Simulation summary

At the MACE-MPA-0 (machine-learned potential) level, PbSnSi2CGe3 (Pm, monoclinic) ((2,2) superlattice) shows a bulk modulus of 49 GPa.
According to PBEsol, ordered LiTa0.5Nb0.5O3 (R3, rhombohedral) ((2,2) superlattice) has a theoretical band gap of 3.55 eV.
At the PBEsol level, AlGaN2 (P-6m2) (1 + 1 superlattice) shows a hole mass (harmonic mean over directions) of 0.426 m_e.
At the r²SCAN level, Bi3Th (Pm-3m, cubic) shows a formation energy of -0.36 eV/atom.
At the SevenNet-l3i5 (machine-learned potential) level, ordered CoCuAl0.5Ga0.5As (Pm, monoclinic) ((1,1) superlattice) (remark: doubtful: it relaxed to a cell whose proportions differ from the given one's by over 8%) shows a volume of 13.9 Å³/atom.
According to MACE-MPA-0 (machine-learned potential), PtCoFe (I4mm, tetragonal) has a bulk modulus of 197 GPa.
At the SevenNet-l3i5 (machine-learned potential) level, Sn2ZnNa6 (C2/m, monoclinic) shows a volume of 29.1 Å³/atom. Experiment gives it a volume of 28.26 Å³/atom (293 K, diffraction).
At the PBE level, Ni2PdPt3CoFe (Pmm2, orthorhombic) ((2,2) superlattice) shows a mean distance from Co to its 12 nearest neighbours of 2.673 Å.
At the PBE+D3(BJ) level, SnZnO2 (P4mm, tetragonal) ((3,3) superlattice) shows a density of 5.712 g/cm³, a mean distance to the nearest neighbour of 2.115 Å, a lattice constant a of 3.917 Å, a lattice constant c of 12.29 Å, a mean distance from Sn to its 4 nearest neighbours of 2.261 Å and a mean distance from Zn to its 4 nearest neighbours of 2.009 Å.
At the r²SCAN level, a 2D form of ZrSSe (remark: doubtful) shows an ionization potential of 6.16 eV.
At the LDA level, a sheet of ZrS2 (two layers, turned 180°, S over S) shows an ionization potential of 6.47 eV.
According to PBEsol, CrSiMo2N4 (P-3m1, trigonal) ((2,2) superlattice) has a density of 7.674 g/cm³, a mean distance to the nearest neighbour of 2.036 Å, a lattice constant a of 2.731 Å, a lattice constant c of 21.98 Å, a mean distance from Cr to its 6 nearest neighbours of 2.015 Å and a mean distance from Si to its 6 nearest neighbours of 1.981 Å.